First-principles data

| Compound | Space group | System | Theory | Remark | Result | lab value |
|---|---|---|---|---|---|---|
| IrCo4 | I4/m | - | r²SCAN | - | density of states within about 0.2 eV of the Fermi energy 0.864 states/eV per atom; spin polarization P close to the Fermi level -65.44 %; maximum local spin moment 1.908 μ_B | - |
| ZrTiSSe3 | Pm | +1% uniaxial strain along [001] | rev-vdW-DF2 | - | theoretical band gap Eg 0.00 eV | - |
| AgAlSiO4 | I-4 | - | r²SCAN | - | elastic stiffness constant C33 122.7 GPa; elastic stiffness constant C44 37.36 GPa; Hill-averaged Poisson ratio 0.328; longitudinal sound velocity vl (polycrystalline) 5.801 km/s; polycrystalline transverse sound velocity 2.933 km/s; Debye temperature ΘD from the average sound velocity 410.5 K | - |
| CsKTeF6 | P312 | - | MS2 | - | theoretical band gap Eg 4.21 eV | - |
| LaTiNbO6 | P-31c | - | DD-PBE0 | - | theoretical minimum vertical band gap 5.582 eV | - |
| MgSb4O8 | P-1 | - | HSE06 | - | density 5.675 g cm⁻³; average nearest-neighbor distance ⟨dNN⟩ 2.035 Å; lattice constant a 6.040 Å; b 6.041 Å; unit-cell parameter c 6.478 Å; average distance from the Sb site to its 6 nearest neighbors 2.281 Å | - |
| orthorhombic BaSi2 | Pnma | - | B1WC | - | theoretical band gap Eg 1.54 eV | band gap 1.24 eV (diffuse reflectance) |
| VMo5N3 | P3m1 | - | r2SCAN+SOC | - | formation enthalpy -0.40 eV atom⁻¹ | - |
| CrAuTe4 | P2/m | - | PBEsol | - | density of states within about 0.4 eV of the Fermi energy 0.373 states/eV per atom; maximum local spin moment 2.810 μ_B | - |
| C7H4Br2O | P21/m | - | HSE06+D3(BJ) | - | formation enthalpy -0.05 eV atom⁻¹ | - |
| CBr3F (tribromofluoromethane) | Pnma | - | HSE06+D3(BJ) | - | theoretical band gap Eg 4.79 eV | - |
| AgAu3Ga4O8 | R-3m | on the lattice of AgAu3In4O8 | HSE06 | - | theoretical band gap Eg 0.82 eV | - |
| MoRu6Co3 | P3m1 | - | PBEsol | - | density of states within about 0.2 eV of the Fermi energy 1.005 states/eV per atom; spin polarization P close to the Fermi level -7.24 %; maximum local spin moment 1.430 μ_B | - |
| TaCo4Au | F-43m | FM ordering | r²SCAN | doubtful | V/N 12.8 Å³/atom | - |
| HfV2SnS8 | P2/m | on the lattice of TiV2SnS8 | rVV10 | - | magnetic moment 0.15 Bohr magnetons per atom | - |
| MnFe4Pt3Pd4 | Pmmm | - | r²SCAN | not the ground state | longitudinal sound velocity vl (polycrystalline) 4.762 km/s; polycrystalline transverse sound velocity 2.371 km/s; Debye temperature ΘD from the average sound velocity 326.6 K | - |
| AgNCO | Pm | ordered Pm structure with 100% unlike-atom pairs | RPA@r2SCAN | - | ΔE vs. P21/m order 43.22 meV per atom | - |
| Fe3Sn4 | C2/m | - | r²SCAN | - | magnetic moment 0.00 Bohr magnetons per atom | - |
| K2NaLaF6 | P4/mbm | - | HSE06 | - | theoretical band gap Eg 6.85 eV | - |
| InSnSe | R-3m | - | SevenNet-l3i5+D3(BJ) (machine-learned potential) | - | B0 32 GPa | - |
| Sr2CoAl | R3m | - | MS2 | doubtful: it includes the strain energy of another functional's geometry | formation enthalpy 0.07 eV atom⁻¹ | - |
| wolframite indium niobate | - | - | MN15-L | - | lowest photon energy hν with α ≥ 10 μm⁻¹ 4.464 eV; reflectance at 589 nm 14.79 %; refractive index at a wavelength of 589 nm 2.250; imaginary part of the refractive index at 589 nm 0.000; refractive index at a wavelength of 193 nm 2.042; imaginary part of the refractive index at 193 nm 1.349 | - |
| Ca2MgCu2 | Immm | - | PBEsol | - | density 3.462 g cm⁻³; average nearest-neighbor distance ⟨dNN⟩ 2.752 Å; lattice constant a 4.267 Å; b 5.948 Å; unit-cell parameter c 8.750 Å; average distance from the Cu site to its 3 nearest neighbors 2.658 Å | - |
| Hf2TiTe6 | C2/m | +2% equibiaxial strain in (100) | r2SCAN+rVV10 | - | density of states within about 0.2 eV of the Fermi energy 0.258 states/eV per atom | - |
| CuCNO | P63mc | - | SCAN+rVV10 | - | theoretical band gap Eg 1.61 eV | - |
| Fe2Si (diiron silicide) | P-62m | - | SCAN | - | reflectance at 589 nm 58.34 %; refractive index at a wavelength of 589 nm 3.053; imaginary part of the refractive index at 589 nm 3.590; refractive index at a wavelength of 193 nm 2.027; imaginary part of the refractive index at 193 nm 2.199 | - |
| C6H16O14 | P-1 | at 0.5 GPa | GW (G0W0 from HSE06) | - | theoretical band gap Eg 8.53 eV | - |
| CdGa4Sb4Se | R3m | -0.8% equibiaxial strain in (0001) | HSE06 | - | ε⊥ (normal to the (0001) plane) 0.395 % | - |
| Al6In2N | Fm-3m | - | TM | - | theoretical band gap Eg 0.00 eV | - |
| Nb2ZrSe6 | C2/m | - | HSE06+D3(BJ) | - | V/N 21.7 Å³/atom | - |
| ordered MgSe0.5Te0.5 | Cm | P3m1-ordered | MACE-MPA-0 (machine-learned potential) | - | V/N 30.7 Å³/atom | - |
| Fe3As | Pm-3m | - | optB88-vdW | - | magnetic moment 1.85 Bohr magnetons per atom | - |